Simulation summary

ordered Ta0.75Nb0.25NO [Cm], (100) biaxial strain, ε∥ = -3%, ε⊥ = 0 by r2SCAN meta-GGA → calculated band-gap energy 2.5 eV
HfTiO4 [P-4m2], on the lattice of HfZrO4 by GW (G₀W₀@PBE) → calculated band-gap energy 3.5 eV [measured: HfTiO4 (orthorhombic, Pbcn): optical gap = 3.42 eV (nanostructure, nanocrystalline sputtered film, allowed indirect transition, optical transmission)]
AgCuCoIn [F-43m], at 10 GPa by GGA-PBEsol → calculated band-gap energy 0.0 eV
SnTaS2Te2, free-standing 2D crystal by GGA-PBE → calculated band-gap energy 0.0 eV
SrCaGaTaO6 [I-4], (001) plane strained biaxially by +2.4% by r2SCAN meta-GGA → calculated band-gap energy 4.6 eV
HfSnS4 [P2/m], (100) biaxial strain, ε∥ = +3%, ε⊥ = 0 by HSE06 hybrid DFT → calculated band-gap energy 0.3 eV
Sc2AlN3 [P-3m1] by HSEsol → calculated band-gap energy 1.4 eV
ordered Ba0.5Sr0.5TiO3 [P4mm] by GGA-PBEsol → calculated band-gap energy 1.8 eV [measured: Ba0.5Sr0.5TiO3 (alloy, Pm-3m): optical gap = 3.2 eV (film, spin-coated at 8000 rpm on Si(100), annealed 850 C, reflectance Tauc plot)]
Mg3ZnO4 [R-3m] by GGA-PBEsol → calculated band-gap energy 3.3 eV
ordered Ta0.5Nb0.5P [Imm2], (100) plane strained biaxially by +2% by WC → calculated band-gap energy 0.0 eV
ordered Nb0.25Ta0.75O2 [Cm] by HSE03 → calculated band-gap energy 0.0 eV
HfO2 [P4_2/mnm], constrained to the IrO2 lattice by GGA-PBE → calculated band-gap energy 4.5 eV [measured: unstrained HfO2 (phase not stated): band gap = 5.8 eV]
CdBiSbTe4, free-standing 2D crystal by HSE06 hybrid DFT → calculated band-gap energy 1.0 eV
TaWCo6 [P4/mmm], -3.6% axial strain along [110] at fixed cross-section by GGA-PBE → calculated band-gap energy 0.0 eV
ordered Zr0.5Ti0.5Si [P2_1/m], (010) plane strained biaxially by +0.5% by GGA-PBEsol → calculated band-gap energy 0.0 eV
ZrSi5N8 [Pm] by HSE06 hybrid DFT → calculated band-gap energy 3.9 eV
NaZnHI2 [Pmmm] by HSE06@PBE → calculated band-gap energy 1.2 eV
LiBr2F [P4/mmm] by HSE06 hybrid DFT (remark: doubtful: the step to a band edge, which was taken from another method's bands, may not hold here) → calculated band-gap energy 0.9 eV
Mg2SnSiN4 [C2], at 8 GPa by DFT-LDA → calculated band-gap energy 2.6 eV
ThCr2Si2-type BaPd2As2, (001) plane strained biaxially by +3.6% by GGA-PBE → calculated band-gap energy 0.0 eV [measured: unstrained BaPd2As2 (I4/mmm): band gap = 0 eV (a metal, no gap)]
rhombohedral LaAlO3 [R-3c], +1% biaxial strain in the (11-20) plane by HSE06@PBE → calculated band-gap energy 5.3 eV [measured: unstrained LaAlO3 (R-3c): band gap = 5.6 eV (single crystal, optical measurement)]
Sr2PbMgNb2O9 [P-3m1], under 15 GPa pressure by HSE06@PBE → calculated band-gap energy 4.6 eV
In2GaSe3, free-standing 2D crystal by HSE06@PBE → calculated band-gap energy 2.4 eV
ordered PbS0.5Se0.5 [P3m1] by PBEsol+U → calculated band-gap energy 1.1 eV [measured: PbS0.5Se0.5 (alloy, Fm-3m): band gap = 0.33 eV (300 K)]
WSeTe [P-6m2] by DFT-LDA → calculated band-gap energy 0.7 eV
Pb5Ge7 [P3] by SCAN → calculated band-gap energy 0.0 eV
YInN2 [Pmmn] by GGA-PBEsol → calculated band-gap energy 1.5 eV
SnHfS2Se2 [P-3m1] by GGA-PBE (remark: doubtful: the gap is so narrow that the bands may be crossed or inverted) → calculated band-gap energy 0.1 eV
MoSeTe, free-standing 2D crystal, +1% equibiaxial in-plane strain by HSE06@PBE → calculated band-gap energy 1.8 eV
LiInO2 [P4/nmm], (001) plane strained biaxially by -0.75% by GGA-PBE → calculated band-gap energy 1.2 eV [measured: unstrained LiInO2 (tetragonal, I41/amd): band gap = 4.0 eV (powder, UV-vis diffuse reflectance)]
TiZrS4 [P3m1], +1.5% uniaxial strain along [11-20], other dimensions held by GW (G₀W₀@PBE) → calculated band-gap energy 1.0 eV
NbSn2Se6 [C2/m] by DFT-LDA → calculated band-gap energy 0.0 eV